Computed values

[hybrid DFT (HSE06)] VSe2, sheet, +1.6% biaxial strain in its plane (remark: not the ground state): highest spin moment of any atom = 1.325 μB
[PBE+U] La2NiGeO6 [R-3]: highest spin moment of any atom = 1.780 μB
[DFT (r2SCAN)] Pb [Im-3m, no. 229]: cell volume per atom = 30.8 Å^3/atom [observed: Pb (Fm-3m): volume = 30.32 Å³/atom (diffraction)]
[r2SCAN+rVV10] W2MoS6 [P3m1]: cell volume per atom = 18.1 Å^3/atom
[PET-OMAD-S (machine-learned potential)] GeN4Si2 [Pm, no. 6], -2.4% biaxial strain in the (100) plane: energy difference ΔE with respect to the unstrained lattice = 16.50 meV per atom, half-trace of the in-plane stress tensor (compression negative) = -10.12 GPa
[EAM (force field)] AgAu2Co [Pmm2, no. 25], +0.5% biaxial strain in the (001) plane: cell volume per atom = 15.6 Å^3/atom
[hybrid DFT (HSE06)] GaInO4Zn [R3m, no. 160]: calculated lowest direct bandgap = 2.971 eV [observed: GaInO4Zn (R-3m): band gap = 3.27 eV (powder, optical gap)]
[DFT (PBE)] ZrTaC [P3m1] (remark: without LO-TO splitting): highest Γ-point phonon frequency = 586 cm-1
[DFT (PBE)] Li16N8Nb2O [R-3, no. 148], -1.5% biaxial strain in the (11-20) plane: cell volume per atom = 9.5 Å^3/atom
[DFT (PBEsol)] S2SeTe2Zn5 [R3m, no. 160] (remark: doubtful: the gap is so narrow that the bands may be inverted): mh* (harmonic average over directions) = 0.212 m0
[AM05] KBaI2Br [P4/mmm] (remark: without LO-TO splitting): highest Γ-point phonon frequency = 154 cm-1
[r2SCAN+rVV10] ordered Ga2S1.5Te1.5 [Immm, no. 71]: average DOS within approximately ±0.2 eV of the Fermi level = 0.392 states/eV per atom
[DFT (PBEsol)] ordered Sn1.5Ge1.5N4 [Imm2, no. 44]: ρ = 7.008 g/cm^3, mean nearest-neighbour (NN) spacing = 1.996 Å, lattice parameter along the a axis = 6.102 Å, cell parameter along the b axis = 6.161 Å, c = 8.648 Å, mean distance between the Sn site and its first-shell neighbors = 2.120 Å
[MACE-MPA-0 (machine-learned potential)] MnNiPt [P3m1, no. 156] (remark: not the ground state): polycrystalline shear modulus in the Voigt-Reuss-Hill approximation = 64.54 GPa, polycrystalline Young's modulus (Hill) = 169.5 GPa, second-order elastic constant C11 = 227.4 GPa, second-order elastic constant C12 = 100.5 GPa, second-order elastic constant C13 = 108.5 GPa, second-order elastic constant C33 = 276.9 GPa
[DFT (PBEsol)] Au5Sb [R32, no. 155]: frequency of the lowest Γ-point optical mode (negative values denote imaginary frequencies) = 31.61 cm-1
[PET-MAD-S 1.6+D3(BJ) (machine-learned potential)] Hg3S2Se [P3m1, no. 156]: cell volume per atom = 26.8 Å^3/atom
[LAK] In2PAs [P-4m2] (remark: without LO-TO splitting): highest Γ-point phonon frequency = 292 cm-1
[HSE06@PBE] AlBGa2N4 [P3m1, no. 156]: calculated VBM–CBM gap = 4.40 eV
[HSE06@PBE] Ge6SSe2Te3 [C2, no. 5], +1% biaxial strain in the (001) plane, other dimensions held (remark: doubtful: the step to a band edge, which was taken from another method's bands, may not hold here): calculated VBM–CBM gap = 0.63 eV
[PET-MAD-S 1.6 (machine-learned potential)] AlB4Zr [Pmmm, no. 47], +2% biaxial strain in the (001) plane, other dimensions held (remark: without LO-TO splitting): highest Γ-point phonon frequency = 867 cm-1
[optB88-vdW] KNbCl6 [F-43m] (remark: doubtful): mh* (harmonic average over directions) = 1.553 m0
[DFT (PBE)] W2SSe3 [P-3m1]: calculated lowest direct bandgap = 0.941 eV
[GFN1-xTB (tight binding)] Al4PAs2Sb [Pmm2], +0.5% uniaxial strain along [001]: cell volume per atom = 22.4 Å^3/atom
[DFT (PBEsol)] ordered Ge0.25Si0.75 [Pmn2_1, no. 31], +1.5% biaxial strain in the (001) plane: largest Ge–ligand distance in the first coordination shell = 2.418 Å, relative change in the (001) interplanar spacing = -1.190 %